Q: What does WC give for Ti2PbSrO6 (space group P4/mmm) (P4/mmm configuration, 33% heteroatomic pairs) (remark: doubtful: it includes the strain energy of another functional's geometry)?
A: The energy difference ΔE with respect to the Fm-3m ordered configuration is 0.108 meV atom⁻¹.

Task: estimate the DFT (PBEsol) result for Si5C4Ge (space group Cm) (+1.6% (001) biaxial strain) (remark: doubtful).
Answer: strain energy 5.632 meV atom⁻¹

Q: What does PBE+D3(BJ) give for aluminum oxychloride (space group Pmmn) (uniaxial strain ∥ [100]: -1%)?
A: The maximum distance from O to its first-shell neighbors is 1.983 Å and the ⟨ε_⊥⟩ is 0.241 %.

Q: What does HSE06@PBE give for La2YLuO6 (space group Pm)?
A: The calculated min. direct gap is 5.614 eV.

Q: What does rVV10 give for copper dialuminide (space group I4/mmm)?
A: The atomic volume is 14.7 A^3/atom.
When CuAl2 (I4/mcm) is measured, the volume is 14.96 Å³/atom (diffraction).

Q: What does r2SCAN meta-GGA give for WMo3N4 (space group C2/m) (+1.5% uniaxial strain along [010])?
A: The lattice parameter a is 12.37 Å, the unit-cell parameter b is 2.896 Å, the c-axis lattice parameter is 4.933 Å, the calculated density is 10.80 g/cm³, the avg. NN distance r_NN is 2.163 Å and the shortest bond length from N to its first coordination sphere is 2.151 Å.

Q: What does PET-OMAD-S (machine-learned potential) give for AlInSc3N5 (space group I4mm)?
A: The E_form is -1.40 eV per atom.

Task: estimate the MACE-MPA-0 (machine-learned potential) result for SnSi4C (space group Cm) (-0.75% biaxial strain in the (010) plane).
Answer: strain energy 0.887 meV atom⁻¹ and average in-plane stress (tensile positive) -0.985 GPa